[PET-MAD-S 1.6 (machine-learned potential)] monoclinic ScAl3N4 (Pm, #6): volume = 11.3 Å³ per atom
[r2SCAN] rhombohedral TlAlSSe (R3m, #160), biaxial ε∥ = +1.5%, (0001) plane: volume = 22.8 Å³ per atom
[PBEsol] rhombohedral Mg2Ni3Ga (R-3m, #166), +1.5% strain applied along the [1-100] axis: volume = 13.6 Å³ per atom
[PBEsol] MnFeNi2 (Pmmm): volume = 10.9 Å³ per atom
[MACE-MPA-0 (machine-learned potential)] HfTiO4 (I41md), at 15 GPa: volume = 11.0 Å³ per atom
[PBE] tetragonal BaPbTiSnO6 (P42/mmc, #131): volume = 13.5 Å³ per atom
[rigid-ion Morse (force field)] clinoenstatite (MgSiO3) (P21/c, #14), +2.4% strain applied along the [100] axis: volume = 10.8 Å³ per atom [expt.: unstrained MgSiO3 (P21/c): volume = 10.61 Å³/atom (diffraction)]
[PET-OMat-S (machine-learned potential)] trigonal Nb3Mn8Al (P3m1, #156), biaxial ε∥ = -2%, (0001) plane: volume = 12.7 Å³ per atom
[CHGNet 0.3.0 (machine-learned potential)] tetragonal CdAs2 (I4122, #98): volume = 26.2 Å³ per atom
[PBEsol] orthorhombic TiGaSb (Fdd2, #43), biaxial ε∥ = +1.6%, (010) plane: volume = 18.4 Å³ per atom
[PBEsol] tetragonal Cd5S4Se (I-4m2, #119): volume = 25.5 Å³ per atom
[PBEsol] monoclinic LiNiP2O7 (C2, #5), biaxial ε∥ = +0.8%, (100) plane: volume = 10.0 Å³ per atom
[r2SCAN] Sn6C5Ge (Pmm2): volume = 17.8 Å³ per atom
[LDA] rock-salt WC: volume = 10.1 Å³ per atom [expt.: WC (P-6m2): volume = 10.38 Å³/atom (300 K, diffraction)]
[PET-OMat-S (machine-learned potential)] RbZn4As3 (P4/mmm), -1.5% biaxial strain in the (001) plane: volume = 23.2 Å³ per atom [expt.: unstrained RbZn4As3 (P4/mmm): volume = 22.52 Å³/atom (200 K, diffraction)]
[MACE-MPA-0 (machine-learned potential)] NaLiNb2S6 (R32): volume = 20.8 Å³ per atom